First-principles data

DFT-PBE run on niobium monophosphide (NbP) (Fm-3m, #225) finished: elastic constant C44 = 43.34 GPa, Poisson's ratio (Hill average) = 0.300, longitudinal speed of sound in a polycrystal = 6.622 km/s, transverse speed of sound in a polycrystal = 3.540 km/s, elastic Debye temperature = 464.4 K
DFT-PBE run on WMoO4 (P-6m2) finished: mean electron mass = 0.63 m_e
DFT-PBEsol run on Ag3Br2I (I4/mmm, #139) finished: volume = 24.2 Å³/atom
r2SCAN+D4 run on cubic rubidium trifluorocadmate finished: lowest optical phonon at the zone centre (negative if imaginary) = 70.39 cm⁻¹, mean electronic relative permittivity = 2.305, long-wavelength refractive index (mean over directions) = 1.518, birefringence (extraordinary less ordinary index) = 0.000
DFT (r2SCAN) run on LuBi2O4Cl (P4/mmm) finished: mean electron mass = 0.28 m_e
DFT-PBE run on lanthanum lutetium oxide (LaLuO3) (P3m1, #156), (0001)-plane biaxial strain: -1.6% finished: theoretical smallest direct gap = 4.377 eV; vs measured: unstrained LaLuO3 (perovskite, Pnma): optical gap = 5.6 eV
DFT-PBEsol run on PtNiGeSi (Pm, #6), (100)-plane biaxial strain: -1% finished: longest distance from Pt to its first shell of neighbours = 2.970 Å, strain normal to the (100) plane = 0.998 %
HSE06@PBE run on BaSnP2O8 (C2/m, #12), +2.4% uniaxial deformation along [001], cell otherwise fixed finished: theoretical band gap = 5.75 eV; vs measured: unstrained BaSnP2O8 (C2/m): optical gap = 3.65 eV (UV absorption edge, UV-Vis absorption)
DFT-PBEsol run on K2CdHgCl6 (P4/mmm, #123), pressurized to 4.5 GPa finished: lattice constant a = 5.021 Å, lattice constant c = 10.08 Å, density = 3.946 g/cm³, mean distance to the nearest neighbour = 2.705 Å
DFT-PBEsol run on NaAgO (F-43m, #216), biaxially strained by +2% in the (001) plane, cell otherwise fixed finished: lowest optical phonon at the zone centre (negative if imaginary) = 82.67 cm⁻¹
revPBE run on baddeleyite-type TiO2 (P21/c) finished: volume = 10.2 Å³/atom; vs measured: volume = 8.68 Å³/atom (diffraction)
DFT-PBEsol run on Pb4SeTe3 (R3m) finished: energy of formation = -0.19 eV/atom
DFT-PBE run on magnesium metagermanate (MgGeO3) (R-3, #148), in the unit cell of MgSnO3 finished: mean distance to the nearest neighbour = 2.021 Å, mean distance from the Ge site to its 6 nearest neighbours = 2.009 Å
DFT (r2SCAN) run on KCaCO3F (P-6m2, #187), (0001)-plane biaxial strain: -2% finished: mean electron mass = 0.61 m_e
r2SCAN+D3(BJ) run on Al5P2As3 (R3m) (remark: doubtful: it includes the strain energy of another functional's geometry) finished: energy of formation = -0.64 eV/atom
vdW-DF-C09 run on Pb3ZrTi2O9 (Pmm2, #25), (010)-plane biaxial strain: +1% finished: theoretical band gap = 2.16 eV
PET-OMAD-S+D3(BJ) (machine-learned potential) run on SnSiO4 (P2, #3), -4.5% strain applied along the [010] axis finished: volume = 12.9 Å³/atom
DFT-PBE run on TaNb4CN4 (Amm2, #38), [010]–[100] shear strain: +1.5% finished: theoretical band gap = 0.00 eV
DFT-PBEsol run on Ba3Al2Si2 (Immm, #71), (010)-plane biaxial strain: +1% finished: density of states within about 0.2 eV of the Fermi level = 0.521 states/eV per atom, energy relative to the unstrained cell = 1.319 meV/atom, mean in-plane stress, positive in tension = 0.803 GPa
PBE+D3(BJ) run on 2H-tungsten(IV) selenide, (0001)-plane biaxial strain: -1.2% finished: volume = 19.5 Å³/atom; vs measured: unstrained WSe2 (P63/mmc): volume = 20.26 Å³/atom (diffraction)
DFT-PBEsol run on Sr2RuNbO6 (C2/m), +2% uniaxial strain along [010] finished: net moment = 0.10 μB/atom
DFT-PBE run on Li4Au3Cu3Ge2 (Cm), +1.2% biaxial strain in the (010) plane finished: density of states within about 0.4 eV of the Fermi level = 0.315 states/eV per atom, mean in-plane stress, positive in tension = 1.415 GPa
PBE+D3(BJ) run on TiReSe4 (P-6m2) finished: volume = 20.2 Å³/atom
PET-OMAD-S (machine-learned potential) run on NaPt2S3 (R-3m) finished: energy of formation = -0.64 eV/atom